Benchmark for TbB2C2 (P4/mbm)

Volume
- lab: 10.29 Å³/atom (diffraction)
- calculated, GGA-PBE: 10.33 Å³/atom
- calculated, r²SCAN: 10.26 Å³/atom